formula; space group; method; theoretical bandgap [eV]; experimental value
dolomite-type BaSn(BO3)2; -; r²SCAN; 4.58; -
TlTaS3; Cmc21, orthorhombic; r²SCAN; 0.31; TlTaS3 (chain structure of edge-sharing double octahedra, Pnma): band gap = 0.78 eV (powder, optical measurement)
beta-BiFeO3; Pnma; HSE06; 2.92; -
Li3Mo2N4; R-3m, rhombohedral; r²SCAN; 0.00; -
LaOS; Cmce, orthorhombic; HSE06; 2.50; band gap = 2.56 eV (powder, diffuse reflectance)
GeCl2 (germanous chloride); Fdd2, orthorhombic; DD-RSH-CAM with spin-orbit coupling; 4.92; -
PON (phosphoryl nitride); P212121, orthorhombic; HSE06; 6.09; -
CsMg6Se6Br; Imm2, orthorhombic; r2SCANh; 3.73; -
pyrite-type palladium diantimonide; -; HSE06; 0.00; band gap = 0 eV (a metal, no gap)
CsNaSn2; I41/acd; HSE06; 1.21; -
α-disodium molybdate; -; HSE06; 5.98; optical gap = 4.57 eV (absorption edge from [F(R)hv]^2 plot, UV-Vis diffuse reflectance)
Bi2FeTe4; R-3m, rhombohedral; r2SCAN+rVV10; 0.63; -
K2Be3Se4; C222, orthorhombic; GGA-PBE; 2.56; -
ZrIrBi; F-43m, cubic; HSE06; 0.98; -
CsZnAsO4; Pna21; HSE06; 5.22; -
PaSi2; P6/mmm, hexagonal; r²SCAN; 0.00; -